Relaxed structures from a DFT study of Mn on In's site in InAs (F-43m)

They can include metastable forms, forms that only their symmetry keeps from distorting, and reference structures, such as a clean host or a free molecule. Many lattices were held, and may come from another functional.

A supercell with the defect (32 As, 31 In and 1 Mn atoms, charge -1, net moment 5 μB), relaxed in r2SCAN:
64
Lattice="0 12.2627 0 -12.2627 0 0 0 0 12.2627" pbc="T T T"
Mn -12.26 0 0.004
In -9.226 3.037 0.033
In -6.132 6.13 0
In -0.001 6.13 0.001
In -3.037 9.226 0.033
In -6.133 12.261 0.001
As -10.791 1.472 1.47
As -4.587 1.531 1.529
As -7.667 4.596 1.529
As -1.53 4.587 1.529
As -10.732 7.677 1.529
As -4.594 7.669 1.528
As -7.676 10.733 1.53
As -1.468 10.795 1.468
In -9.226 0.032 3.038
In -12.232 3.037 3.038
In -0.033 9.226 3.037
In -3.038 12.231 3.037
In -6.129 3.059 3.06
In -9.204 6.134 3.06
In -3.06 6.128 3.06
In -6.135 9.202 3.06
As -7.666 1.531 4.595
As -1.53 1.531 4.586
As -10.732 4.596 4.595
As -4.596 4.598 4.596
As -7.665 7.667 4.596
As -1.528 7.668 4.594
As -10.731 10.733 4.586
As -4.594 10.734 4.594
In -9.204 3.059 6.135
In -3.061 3.059 6.129
In -6.133 6.13 6.132
In -0.001 6.13 6.132
In -9.204 9.202 6.129
In -3.06 9.202 6.135
In -6.132 12.261 6.133
In -0.001 12.261 6.132
As -10.732 1.531 7.675
As -4.594 1.53 7.667
As -7.665 4.598 7.665
As -1.529 4.596 7.667
As -10.733 7.669 7.667
As -4.596 7.666 7.665
As -7.667 10.734 7.667
As -1.53 10.733 7.675
In -3.037 0.031 9.227
In -0.033 3.035 9.226
In -6.135 3.059 9.204
In -9.205 6.128 9.204
In -3.06 6.134 9.204
In -12.232 9.226 9.227
In -6.13 9.202 9.204
In -9.227 12.23 9.227
As -7.675 1.531 10.732
As -10.732 4.587 10.731
As -4.594 4.596 10.732
As -7.667 7.668 10.732
As -1.53 7.677 10.731
As -4.586 10.733 10.731
As -1.467 1.469 10.794
As -10.793 10.795 10.793
In -3.038 3.035 12.231
In -9.227 9.225 12.232

A supercell with the defect (108 As, 107 In and 1 Mn atoms, charge -1, net moment 5 μB), relaxed in r2SCAN:
216
Lattice="0 18.3941 0 -18.3941 0 0 0 0 18.3941" pbc="T T T"
In -12.279 0 0
In -6.115 0 0
Mn 0 0 0
In -15.361 3.033 0.034
In -9.197 3.062 0
In -12.268 6.126 0.001
In -6.126 6.126 -0.002
In 0 6.115 0
In -15.332 9.197 0
In -9.197 9.197 0
In -3.062 9.197 0
In -12.268 12.268 -0.002
In -6.126 12.268 0.001
In 0 12.279 0
In -9.197 15.332 0
In -3.033 15.361 0.034
As -16.927 1.467 1.467
As -10.734 1.531 1.531
As -4.582 1.53 1.531
As -13.802 4.592 1.528
As -7.662 4.595 1.533
As -1.531 4.581 1.531
As -16.863 7.66 1.531
As -10.731 7.663 1.532
As -4.595 7.662 1.533
As -13.799 10.732 1.533
As -7.663 10.731 1.532
As -1.531 10.734 1.531
As -16.864 13.813 1.531
As -10.732 13.799 1.533
As -4.593 13.801 1.528
As -13.813 16.863 1.531
As -7.66 16.863 1.531
As -1.467 16.927 1.467
In -15.361 0.034 3.033
In -18.36 3.033 3.033
In -0.034 15.361 3.033
In -3.033 18.36 3.033
In -9.197 0 3.062
In -12.269 3.065 3.065
In -6.12 3.057 3.056
In -15.329 6.125 3.065
In -9.196 6.129 3.063
In -3.056 6.12 3.056
In -12.265 9.198 3.063
In -6.129 9.196 3.063
In 0 9.197 3.062
In -15.338 12.275 3.056
In -9.198 12.265 3.063
In -3.065 12.269 3.065
In -12.274 15.338 3.056
In -6.125 15.329 3.065
As -13.802 1.528 4.593
As -7.662 1.533 4.596
As -1.531 1.53 4.582
As -16.866 4.592 4.593
As -10.73 4.597 4.598
As -4.596 4.596 4.596
As -13.797 7.664 4.598
As -7.664 7.663 4.598
As -1.533 7.662 4.596
As -16.861 10.732 4.596
As -10.731 10.731 4.598
As -4.598 10.73 4.598
As -13.798 13.798 4.596
As -7.664 13.797 4.598
As -1.528 13.801 4.593
As -16.864 16.863 4.582
As -10.732 16.861 4.596
As -4.593 16.866 4.593
In -12.268 0.002 6.126
In -6.126 -0.001 6.126
In 0 0 6.115
In -15.329 3.065 6.125
In -9.196 3.064 6.129
In -3.056 3.057 6.119
In -12.264 6.13 6.13
In -6.128 6.128 6.128
In 0.002 6.126 6.126
In -15.33 9.198 6.129
In -9.197 9.197 6.13
In -3.063 9.196 6.129
In -12.266 12.266 6.128
In -6.13 12.264 6.13
In -0.001 12.268 6.126
In -15.338 15.338 6.119
In -9.198 15.331 6.129
In -3.065 15.329 6.125
As -16.863 1.531 7.66
As -10.731 1.532 7.663
As -4.595 1.533 7.662
As -13.797 4.597 7.664
As -7.664 4.597 7.664
As -1.533 4.595 7.662
As -16.862 7.663 7.663
As -10.73 7.664 7.664
As -4.598 7.663 7.664
As -13.797 10.731 7.664
As -7.664 10.73 7.664
As -1.532 10.731 7.663
As -16.861 13.799 7.662
As -10.731 13.796 7.664
As -4.598 13.797 7.664
As -13.799 16.861 7.662
As -7.663 16.862 7.663
As -1.531 16.863 7.66
In -15.332 0 9.197
In -9.197 0 9.197
In -3.062 0 9.197
In -12.265 3.064 9.198
In -6.129 3.064 9.196
In 0 3.062 9.197
In -15.33 6.129 9.198
In -9.197 6.13 9.197
In -3.063 6.129 9.196
In -12.264 9.197 9.197
In -6.13 9.197 9.197
In 0 9.197 9.197
In -15.33 12.265 9.196
In -9.197 12.265 9.197
In -3.063 12.265 9.198
In -12.265 15.331 9.196
In -6.129 15.331 9.198
In 0 15.332 9.197
As -13.799 1.533 10.733
As -7.663 1.532 10.731
As -1.531 1.531 10.734
As -16.861 4.595 10.733
As -10.731 4.597 10.731
As -4.598 4.597 10.73
As -13.797 7.663 10.731
As -7.664 7.664 10.73
As -1.532 7.663 10.731
As -16.862 10.731 10.731
As -10.73 10.73 10.73
As -4.598 10.731 10.731
As -13.797 13.797 10.73
As -7.664 13.796 10.731
As -1.533 13.799 10.733
As -16.863 16.863 10.734
As -10.731 16.862 10.731
As -4.595 16.861 10.733
In -12.268 -0.001 12.268
In -6.126 0.002 12.268
In 0 0 12.279
In -15.338 3.057 12.274
In -9.198 3.064 12.265
In -3.065 3.065 12.269
In -12.266 6.128 12.266
In -6.13 6.13 12.264
In -0.001 6.126 12.268
In -15.33 9.196 12.265
In -9.197 9.197 12.264
In -3.063 9.198 12.265
In -12.264 12.264 12.264
In -6.128 12.266 12.266
In 0.002 12.268 12.268
In -15.329 15.329 12.269
In -9.196 15.331 12.265
In -3.056 15.338 12.274
As -16.864 1.53 13.813
As -10.732 1.533 13.799
As -4.593 1.528 13.802
As -13.798 4.596 13.798
As -7.664 4.597 13.797
As -1.528 4.592 13.802
As -16.861 7.662 13.799
As -10.731 7.663 13.797
As -4.598 7.664 13.797
As -13.797 10.73 13.797
As -7.664 10.731 13.797
As -1.533 10.732 13.799
As -16.866 13.801 13.802
As -10.73 13.797 13.797
As -4.596 13.798 13.798
As -13.802 16.866 13.802
As -7.662 16.861 13.799
As -1.531 16.863 13.813
In -9.197 0 15.332
In -12.274 3.057 15.337
In -6.125 3.065 15.329
In -15.338 6.12 15.337
In -9.198 6.129 15.33
In -3.065 6.125 15.329
In -12.265 9.196 15.33
In -6.129 9.198 15.33
In 0 9.197 15.332
In -15.329 12.269 15.329
In -9.196 12.265 15.33
In -3.056 12.275 15.337
In -12.269 15.329 15.329
In -6.12 15.338 15.337
In -3.033 0.034 15.361
In -0.034 3.033 15.361
In -18.36 15.361 15.361
In -15.361 18.36 15.361
As -13.813 1.53 16.864
As -7.66 1.531 16.863
As -1.467 1.467 16.927
As -16.864 4.581 16.864
As -10.732 4.595 16.861
As -4.593 4.592 16.866
As -13.799 7.662 16.861
As -7.663 7.663 16.862
As -1.531 7.66 16.863
As -16.863 10.734 16.863
As -10.731 10.731 16.862
As -4.595 10.732 16.861
As -13.802 13.801 16.866
As -7.662 13.799 16.861
As -1.531 13.813 16.864
As -16.927 16.927 16.927
As -10.734 16.863 16.863
As -4.582 16.863 16.864
In -3.033 3.033 18.36
In -15.361 15.361 18.36

A supercell with the defect (32 As, 31 In and 1 Mn atoms, charge -1, net moment 5 μB), relaxed in HSE06 with r2SCAN's correction to the forces for the k-mesh:
64
Lattice="0 12.2189 0 -12.2189 0 0 0 0 12.2189" pbc="T T T"
In -9.188 3.031 0.03
In -6.11 6.108 -0.001
In -0.001 6.109 0.001
In -3.033 9.186 0.031
Mn -12.217 12.217 0.006
In -6.11 12.218 0.001
As -10.733 1.486 1.484
As -4.571 1.526 1.525
As -7.637 4.583 1.524
As -1.525 4.571 1.525
As -10.694 7.649 1.524
As -4.582 7.637 1.525
As -7.648 10.694 1.525
As -1.486 10.733 1.486
In -9.187 0.031 3.033
In -12.189 3.031 3.032
In -6.107 3.05 3.049
In -9.171 6.112 3.049
In -3.05 6.106 3.049
In -6.114 9.169 3.049
In -0.032 9.186 3.033
In -3.033 12.187 3.033
As -7.636 1.527 4.581
As -1.525 1.526 4.571
As -10.693 4.582 4.58
As -4.58 4.581 4.58
As -7.638 7.639 4.58
As -1.525 7.637 4.581
As -10.693 10.694 4.57
As -4.581 10.693 4.581
In -6.11 0 6.111
In -9.17 3.049 6.113
In -3.05 3.048 6.107
In -6.11 6.109 6.109
In 0 6.108 6.11
In -9.171 9.17 6.107
In -3.05 9.169 6.113
In -0.001 12.218 6.11
As -10.693 1.526 7.646
As -4.58 1.526 7.638
As -7.638 4.582 7.638
As -1.524 4.582 7.637
As -10.694 7.639 7.637
As -4.58 7.638 7.638
As -7.637 10.695 7.637
As -1.525 10.694 7.647
In -3.031 0.031 9.189
In -6.113 3.049 9.17
In -0.031 3.03 9.188
In -9.171 6.107 9.17
In -3.049 6.111 9.17
In -12.188 9.188 9.189
In -6.108 9.17 9.17
In -9.188 12.189 9.188
As -7.646 1.526 10.693
As -1.48 1.483 10.736
As -10.693 4.573 10.692
As -4.58 4.581 10.693
As -7.637 7.639 10.693
As -1.524 7.648 10.693
As -10.734 10.738 10.735
As -4.571 10.694 10.693
In -3.032 3.029 12.188
In -9.189 9.187 12.188

A supercell with the defect (32 As, 31 In and 1 Mn atoms, charge -1, net moment 5 μB), relaxed in PBEsol with r2SCAN's correction to the forces for the k-mesh:
64
Lattice="0 12.2452 0 -12.2452 0 0 0 0 12.2452" pbc="T T T"
In -6.123 -0.001 0.001
Mn -0.001 -0.001 0.001
In -9.221 3.024 0.034
In -6.123 6.122 0.001
In -0.001 6.122 0.001
In -3.025 9.22 0.034
As -10.807 1.438 1.437
As -1.437 10.808 1.437
As -4.578 1.528 1.527
As -7.66 4.585 1.525
As -1.527 4.579 1.527
As -10.717 7.668 1.527
As -4.584 7.661 1.525
As -7.666 10.718 1.527
In -9.221 0.033 3.025
In -12.212 3.024 3.025
In -0.034 9.22 3.025
In -3.025 12.211 3.025
In -6.12 3.054 3.055
In -9.191 6.125 3.055
In -3.055 6.119 3.055
In -6.126 9.19 3.055
As -7.66 1.526 4.584
As -1.527 1.528 4.578
As -10.719 4.585 4.584
As -4.59 4.591 4.59
As -7.655 7.656 4.59
As -1.525 7.661 4.584
As -10.717 10.718 4.578
As -4.584 10.72 4.584
In -6.123 -0.001 6.123
In -0.001 -0.001 6.123
In -9.191 3.054 6.126
In -3.055 3.054 6.12
In -6.123 6.122 6.123
In -0.001 6.122 6.123
In -9.191 9.19 6.12
In -3.055 9.19 6.126
As -10.717 1.528 7.666
As -4.584 1.526 7.66
As -7.655 4.591 7.655
As -1.525 4.585 7.66
As -10.719 7.661 7.66
As -4.59 7.656 7.655
As -7.66 10.72 7.66
As -1.527 10.718 7.666
In -3.025 0.033 9.221
In -0.034 3.024 9.221
In -6.126 3.054 9.191
In -9.191 6.119 9.191
In -3.055 6.125 9.191
In -12.212 9.22 9.221
In -6.12 9.19 9.191
In -9.221 12.211 9.221
As -7.666 1.528 10.717
As -10.717 4.579 10.717
As -4.584 4.585 10.719
As -7.66 7.661 10.719
As -1.527 7.668 10.717
As -4.578 10.718 10.717
As -1.437 1.438 10.807
As -10.807 10.808 10.807
In -3.025 3.024 12.212
In -9.221 9.22 12.212
